| Compound | Symmetry | System | Functional | Remark | Result | experimental value |
|---|---|---|---|---|---|---|
| Sn2SSe | - | sheet, same cell size and shape as Ge2SSe | DFT-PBE | - | directional harmonic mean hole mass ⟨1/m_h*⟩⁻¹ 0.180 m_e | - |
| Au3Cu5In8 | P-3m1, #164 | - | SevenNet-0 (machine-learned potential) | without LO-TO splitting | top zone-centre optical mode 214 cm⁻¹ | - |
| ScTaFe3Pt3 | P-4m2, #115 | -1% isotropic strain within the (001) plane | AM05 | - | electronic DOS in a window of about ±0.2 eV centered on the Fermi energy 0.654 states/eV per atom; spin polarization near the Fermi level -85.84 %; largest local spin magnetic moment μ_spin 2.250 μB | - |
| 1T-TiSe2 | P-3m1 | - | DFT (LDA) | - | frequency of the lowest Γ-point optical mode (negative values denote imaginary frequencies) 143.4 cm⁻¹ | - |
| Ba2PbSn3O9 | P4/mmm | - | DFT-PBEsol | - | theoretical energy gap 0.9 eV | - |
| CoRuGeSi | Pmn21, #31 | - | DFT-r2SCAN | - | electronic DOS in a window of about ±0.2 eV centered on the Fermi energy 0.454 states/eV per atom; spin polarization near the Fermi level -59.38 %; largest local spin magnetic moment μ_spin 0.989 μB | - |
| Ga5AlN6 | P3m1, #156 | - | DFT-PBEsol | - | elastic Debye temperature θ_D 647.6 K | - |
| strontium manganese trioxide | I4/mcm, #140 | - | DFT-HSE06 | - | theoretical energy gap 1.8 eV | SrMnO3 (4H hexagonal perovskite, P63/mmc): band gap 2.5 eV (film, UV-Vis transmission) |
| FeIrPt2 | Fm-3m, #225 | - | SevenNet-0 (machine-learned potential) | - | enthalpy of formation 0.1 eV/atom | - |
| zinc tin trioxide | R32, #155 | -2.4% isotropic strain within the (0001) plane | HSE06@PBE | - | theoretical energy gap 2.9 eV | ZnSnO3 (phase not stated): band gap 3.5 eV (1e+20 carriers per cm³) |
| hafnium monosilicide | Cmmm, #65 | - | revPBE | - | volume per atom 18 Å³/atom | HfSi (Pnma): volume 16.97 Å³/atom (diffraction) |
| MgO2 | P42/mnm | - | DFT-PBE | - | volume per atom 12 Å³/atom | - |
| Ba2RuMnO6 | C2/m, #12 | - | PBE+U | - | unit-cell edge length a 10.01 Å; b 5.828 Å; unit-cell edge length c 14.29 Å; β (conventional cell) 90.60 degrees | - |
| Cu2Fe2AsSb | P4mm, #99 | - | PET-OMat-S (machine-learned potential) | without LO-TO splitting | top zone-centre optical mode 247 cm⁻¹ | - |
| ZrNb4C2N3 | R3m, #160 | -0.8% isotropic strain within the (0001) plane | DFT-PBEsol | - | unit-cell edge length a 3.118 Å; unit-cell edge length c 38.85 Å; density ρ 8.056 g/cm^3; mean nearest-neighbour (NN) spacing 2.195 Å; shortest center-to-vertex distance in the Nb coordination polyhedron 2.172 Å; longest Nb–neighbour distance in the first coordination sphere 2.245 Å | - |
| FeCo7 | P4/mmm | -1% uniaxial strain along [100] | DFT-PBEsol | - | volume per atom 10 Å³/atom | - |